We ran PBE on orthorhombic Cu₆GeGa [Pmm2, No. 25] (on the lattice of Cu6SnGa) and found that its DOS near EF (about ±0.2 eV) is 0.293 states/eV per atom.
We ran r2SCAN on HfTiVN3 [P3m1] and found that its DOS near EF (about ±0.2 eV) is 0.452 states/eV per atom.
When Li2VNbSe6 [P4/m] (on the lattice of Li2TaNbSe6) is calculated with PBEsol, the DOS near EF (about ±0.2 eV) is 0.438 states/eV per atom, the spin polarization near the Fermi level is 9.26 % and the largest on-site spin moment is 0.205 Bohr magnetons.
When Ni (Fm-3m) is measured, the ordered moment is 0.6 μB (for Ni, reduced to saturation at 0 K). We ran PBE on Ni and found that its DOS near EF (about ±0.2 eV) is 1.708 states/eV per atom, its mean magnitude of the group velocity on the Fermi surface is 2.749 10⁵ m/s, its spin polarization near the Fermi level is -79.62 % and its largest on-site spin moment is 0.606 Bohr magnetons.